Mg6Hg4SeSTe8 (space group Pm) was studied in PET-OMAD-S (machine-learned potential), where its formation energy per atom equals -0.6 eV atom⁻¹.
Mg5Rh4Pt (space group P4/mmm) was studied in PET-MAD-S 1.6 (machine-learned potential), where its mean atomic volume equals 15 Å3/atom.
Bi₂CaCdP₂Sr₄ (space group #123) was studied in DFT (r2SCAN), where its mean atomic volume equals 35 Å3/atom.
Within DFT (r2SCAN), AsBa₂P₃Sb₂ (space group #1) is found to have an average bond length from P to its 2 closest atoms of 2.400 Å.
Within DFT (r2SCAN), a Ta atom occupying a Ca lattice site in CaP₂Pd₂ (space group #10) (1 in 6) is found to have a density of states within about 0.4 eV of the Fermi energy of 0.370 states/eV per atom.
A sheet of HMnCl3 (space group P-1) (2 layers) was studied in hybrid DFT (HSE06) (remark: not the ground state), where its conduction band minimum below the vacuum level equals 2.8 eV.
Within rVV10, a neutral Se vacancy defect (site 2 of 4) in Mo₂NbSe₈W (space group #44) (24-atom cell) (remark: doubtful: the cell's symmetry or starting geometry may have kept it from a lower structure) is found to have a density of states within about 0.4 eV of the Fermi energy of 0.421 states/eV per atom.
Within r2SCAN+rVV10, a Co atom occupying an Ag lattice site in Ag₂KRbTe₂ (space group #164) (1 in 8) is found to have a net spin magnetic moment per cell of 2 μ_B and a maximum local spin moment of 1.932 μ_B.
Within DFT (LDA), As₄GePbZn₂ (space group #42) is found to have a density of states within about 0.4 eV of the Fermi energy of 0.127 states/eV per atom.
A neutral La vacancy defect in La₂Ni₉Si (space group #65) (36-atom cell, from the pure elements) was studied in PET-OMat-S (machine-learned potential), where its formation enthalpy equals 4.4 eV.
Within rev-vdW-DF2, a two-dimensional (2D) nanosheet of Hf₄S₅SeTe₂ (space group #6) (1 layer) (remark: doubtful) is found to have a workfunction of 5.1 eV.
In3Ga2Te5 (space group C2/m) was studied in DFT-PBEsol, where its length of lattice vector a equals 7.374 Å, its cell parameter along the b axis equals 4.261 Å and its lattice constant c equals 17.54 Å.
Co₄Cu₂Nb₃Ti (space group #38) was studied in hybrid DFT (HSE06), where its mean atomic volume equals 14 Å3/atom.
Zn4Hg4TeSSe6 (space group Pm) was studied in DFT-PBEsol, where its computed energy gap equals 0.0 eV.
A neutral O vacancy defect in MgNiO₃ (space group #148) (40-atom cell, from the pure elements) was studied in DFT-PBEsol, where its formation enthalpy equals 2.5 eV.
Within hybrid DFT (HSE06), the rock-salt strontium sulphide (110) surface (space group #225) (8.4 Å film) is found to have a ⟨dNN⟩ of 2.881 Å, a z_max − z_min of the slab's atomic positions of 6.307 Å and a shortest interatomic distance of 2.865 Å.
Within hybrid DFT (HSE06), the Al₂Pt₃ (0001) surface (space group #194) (13.0 Å film) is found to have a computed energy gap of 0.0 eV.
Within DFT (r2SCAN), Pd3Te4 (space group Fd-3m) is found to have a formation energy per atom of -0.3 eV atom⁻¹.
Within hybrid DFT (HSE06), the (100) facet of HfO₂ (hafnia) (space group #12) (7.7 Å film) is found to have a computed energy gap of 5.5 eV. Experimentally, bulk HfO2 (monoclinic, P21/c) has a band gap of 5.54 eV (single crystal, optical measurement quoted from earlier work).
Within DFT-PBEsol, a neutral H interstitial defect in BaO₈P₂Sc (space group #164) (36-atom cell, from the pure elements) is found to have a formation enthalpy of -2.7 eV.
Within PET-OMAD-S (machine-learned potential), the (110) surface of Ti2WCu (space group P4/mmm) (6.7 Å film) is found to have an E_surf of 2.2 J/m².
A neutral S antisite on the Se site (site 3 of 3) in ordered ZnS₀.₅Se₀.₅ (space group #6) (24-atom cell) was studied in MS0, where its computed largest spacing between adjacent energy levels near the Fermi level equals 2.164 eV and its computed E_LUMO − E_HOMO equals 2.164 eV.
The neutral Si self-interstitial in ordered Sn₀.₂₅Ge₀.₅₆₂₅Si₀.₁₈₇₅ (space group #1) (32-atom cell, from the pure elements) was studied in SG4 (remark: doubtful: it includes the strain energy of another functional's geometry), where its formation enthalpy equals 1.4 eV.
the MgO₅TiZr (100) surface (space group #12) (10.0 Å film) was studied in LAK, where its valence band maximum below the vacuum level equals 7.6 eV.